Computed values

r²SCAN gives Li2AgBi (F-43m) a mean atomic volume of 20 Å3/atom. In the lab, it shows a volume of 19.10 Å³/atom (diffraction).

r²SCAN predicts that LaPd4In8 (I4/mmm) has a mean atomic volume of 21 Å3/atom.

r²SCAN gives ScOsO4 (P21/c) a mean atomic volume of 11 Å3/atom.

r2SCAN+U predicts that CuZnAuO4 (Imma) has a mean atomic volume of 13 Å3/atom.

r²SCAN gives monoclinic fergusonite-type HoNbO4 a mean atomic volume of 12 Å3/atom.

r²SCAN predicts that Ti2VMo3 (Cmmm) has a mean atomic volume of 15 Å3/atom.

r²SCAN gives Bi6MgO4(AsO4)4 (P-1) a mean atomic volume of 14 Å3/atom.

r2SCAN+rVV10 predicts that Hg3Tl2S2 (Cmmm) has a mean atomic volume of 30 Å3/atom.

r²SCAN predicts that K2MgWO2(PO4)2 (P1) has a mean atomic volume of 14 Å3/atom. Experimentally, K2MgWO2(PO4)2 (P1) has a volume of 14.05 Å³/atom (293 K, diffraction).

r2SCAN+rVV10 predicts that C8H7CoN3OS2 (P-1) has a mean atomic volume of 12 Å3/atom. When it is measured, the volume is 12.69 Å³/atom (298 K, diffraction).

r2SCAN+rVV10 gives LiBaLaS3 (Pnma) a mean atomic volume of 24 Å3/atom.

r2SCAN+U predicts that SrCaCu(PO4)2 (P-1) has a mean atomic volume of 12 Å3/atom.

r2SCAN+rVV10 predicts that C17H12Br2N4O2S (P-1) has a mean atomic volume of 11 Å3/atom.

r²SCAN predicts that ScIr4B4 (P4_2/nmc) has a mean atomic volume of 12 Å3/atom.

r2SCAN+rVV10 predicts that Y3SbS (Pnma) has a mean atomic volume of 25 Å3/atom.

r²SCAN gives Zr4MoRu3 (P4/mmm) a mean atomic volume of 18 Å3/atom.